First-principles data

crystal  space group  system  theory  remark  result  lab value
Ti5C2N3  No. 12  O-on-C substitution, substituted fraction x = 1/6  r2SCAN  -  unit cell dimension a 10.01 Å; b-axis length 3.016 Å; unit cell dimension c 7.392 Å; mean distance between the dopant and its 6 nearest neighbours 2.204 Å; volumetric strain based on volume per atom -0.204 %  -
ZrTiO4  P2/c  -  PBE  -  cell volume per atom 13.1 Å³/atom  -
tetragonal rutile VO2  -  -  PBEsol  -  density of electronic states g(E) within roughly 0.2 eV on either side of the Fermi level 0.499 states/eV per atom; spin polarisation near the Fermi level 86.74 %; maximum spin magnetic moment on a single atom 1.001 μB  -
InAl2N3 (indium aluminum nitride)  No. 36  -  PBE0@PBE  -  computed band gap E_g 4.14 eV  -
B2 WTa  -  -  MACE-MPA-0 (machine-learned potential)  -  cell volume per atom 17.1 Å³/atom  -
Si3GeSn2  No. 1  -  HSE06  -  computed largest gap near E_F 0.504 eV; computed energy gap between occupied and unoccupied states 0.504 eV  -
Ca4SbAsSe  P3m1  -  SevenNet-0 (machine-learned potential)  -  highest Γ-point phonon frequency of the simulation cell 207.6 cm^-1  -
ZrPI  -  neutral Zr vacancy in a sheet, 36 atoms per supercell  PBEsol  -  thickness between the outermost atoms 3.356 Å; average outward displacement of the defect's nearest neighbors -0.725 Å; maximum host-atom displacement 1.893 Å  -
LiAg intermetallic  -  thin film exposing the (110) face, ~11 Å thick, outermost Li replaced by Gd  r2SCAN  doubtful  density of electronic states g(E) within roughly 0.2 eV on either side of the Fermi level 0.496 states/eV per atom; spin polarisation near the Fermi level 21.68 %  -
K4TiO4 (potassium titanium oxide)  No. 2  -  PBEsol  -  density 2.647 g/cm^3; average distance from each atom to its closest neighbor 2.187 Å; unit cell dimension a 6.350 Å; b-axis length 6.398 Å; unit cell dimension c 9.472 Å; average distance between Ti and its 4 nearest neighbours 1.834 Å  -
β-MgCl2  P-3m1  -  HSE06@PBE  -  computed largest gap near E_F 6.944 eV; computed energy gap between occupied and unoccupied states 6.944 eV  MgCl2 (R-3m): band gap 9.2 eV
ZnCd3Te3Se  No. 38  -  PET-OMAD-S+D3(BJ) (machine-learned potential)  -  cell volume per atom 29.9 Å³/atom  -
Cu3Sn intermetallic  No. 194  (0001) slab, 6.5 Å thick film  MACE-MPA-0 (machine-learned potential)  -  surface energy σ 0.82 J m⁻²  -
VSiC2  No. 160  Sc-on-vanadium substitution, substituted fraction x = 1/7  PET-OMat-S (machine-learned potential)  -  substitution energy E_sub -0.64 eV  -
Cu3Al4 intermetallic  No. 12  (1 0 0) slab, 8.7 Å thick film  r2SCAN  -  vacuum work function 4.39 eV  -
Li2NbVF6 (lithium niobium vanadium fluoride)  No. 146  -  PET-OMat-S (machine-learned potential)  -  highest Γ-point phonon frequency of the simulation cell 468.0 cm^-1  -
Pb2Cs2Cl3Br3  No. 38  -  HSE06@PBE  -  computed band gap E_g 2.71 eV  CsPbBr1.5Cl1.5 (alloy, Pnma): band gap 2.6 eV (diffuse reflectance)
baddeleyite-type HfO2(0 0 1)  -  10.3 Å thick film  PBE  -  valence band maximum below the vacuum level 7.05 eV  -
NbTaLiNaO6  No. 146  -  r2SCAN+rVV10  doubtful: it includes the strain energy of another functional's geometry  formation energy per atom -2.88 eV atom⁻¹  -
CoIr2Al3 intermetallic  No. 164  -  PBEsol  -  direction-averaged ρλ 19.06 10⁻¹⁶ Ω m²; in-plane ρλ product 18.90 10⁻¹⁶ Ω m²; c-axis resistivity–mean free path product 19.40 10⁻¹⁶ Ω m²; ΔE_mix vs. Pm-3m CoAl and Pm-3m IrAl 3.893 meV atom⁻¹; polycrystalline Poisson's ratio ν (Hill average) 0.301; longitudinal wave velocity of the polycrystalline aggregate 5.694 km s⁻¹  -
ZnTe (zinc telluride)  No. 119  neutral Zn vacancy, 32-atom supercell at -1% equibiaxial strain parallel to (001), Te-rich growth conditions  PET-OMat-S (machine-learned potential)  -  formation energy E_f 1.17 eV  -
wurtzite ZnS  -  neutral Zn vacancy, 36-atom supercell at -1% (0001) epitaxial strain  PBE  -  average outward displacement of the defect's nearest neighbors -0.057 Å; maximum host-atom displacement 0.078 Å  -
B27 FeB(0 1 0)  -  4.4 Å thick film  PBE  -  total magnetic moment per atom 0.79 μ_B/atom  -
In2GeSiO7  No. 8  neutral Ge self-interstitial, 33 atoms per supercell, pure elements as reference  PBEsol  -  formation energy E_f 3.29 eV  -